Calculated properties

| formula | space group | system | theory | remark | computed band gap [eV] | measured |
|---|---|---|---|---|---|---|
| Li2SnP2 | P-3m1, trigonal | - | HSE06 hybrid DFT | - | 0.26 | - |
| Ag2HgSiSe2Te2 | Fmm2, orthorhombic | - | HSEsol | - | 0.57 | - |
| RuPtNiAl | F-43m, cubic | - | HSEsol | - | 0.00 | - |
| Al2Mo5 | C2/m, monoclinic | - | r2SCAN meta-GGA | - | 0.00 | - |
| TiNbS4 | C2/m, monoclinic | - | PBEsol+DMFT | - | 0.00 | - |
| VAu4 | C2/m, monoclinic | biaxially strained by -2.4% in the (001) plane | WC | - | 0.00 | - |
| K2InGaTe4 | I-4, tetragonal | I-4-type order, 100% pairs of dissimilar atoms | DFT (PBEsol) | - | 1.23 | - |
| Pt3S5Se | R3 | - | rev-vdW-DF2 | doubtful: the gap is so narrow that the bands may be crossed or inverted | 0.09 | - |
| Al2ZnSnN4 | Pm, monoclinic | - | DFT-LDA | - | 1.05 | - |
| SrRh2Ga2 | Fddd, orthorhombic | - | DFT-LDA | - | 0.00 | - |
| GeSi8C | R3m, rhombohedral | - | MS-PBEl | - | 0.00 | - |
| ScBN2 | Pmma, orthorhombic | fixed AlBN2 cell | DFT-LDA | - | 0.00 | - |
| Ir2NiCu2Al5 | Cm, monoclinic | - | HSE12s | - | 0.00 | - |
| Ge2BiSb3Te8 | Pm, monoclinic | - | HSEsol | - | 0.44 | - |
| Pb5Mg2Se2Te5 | R3m, rhombohedral | - | DFT (PBEsol) | - | 0.36 | - |
| wolframite-type NiMoO4 | - | - | HSE06 hybrid DFT | - | 3.10 | band gap = 1.7 eV (polycrystal, 295 K, optical reflectance edge) |
| CdI2-type HfTe2 | - | uniaxial [11-20] strain of +1.6% | r2SCAN+rVV10 | - | 0.00 | - |
| Ba5Ga5Sn | P-6m2, hexagonal | biaxially strained by +1.2% in the (0001) plane | rev-vdW-DF2 | - | 0.00 | - |
| Pb2Cd4Se3Te3 | Cm, monoclinic | - | HSE06 hybrid DFT | - | 1.45 | - |
| RbH2I | Pmmn, orthorhombic | - | DSH | - | 7.31 | - |
| ZrCu4Mg | F-43m | - | DFT-LDA | - | 0.00 | - |
| RbMgCrF6 | P312, trigonal | - | DFT-LDA | - | 2.04 | - |
| ScRuZn5 | P4/mmm, tetragonal | - | DFT (PBEsol) | - | 0.00 | - |
| Cu2ZnZrS4 | Pmn21 | - | CAM-B3LYP | - | 5.21 | - |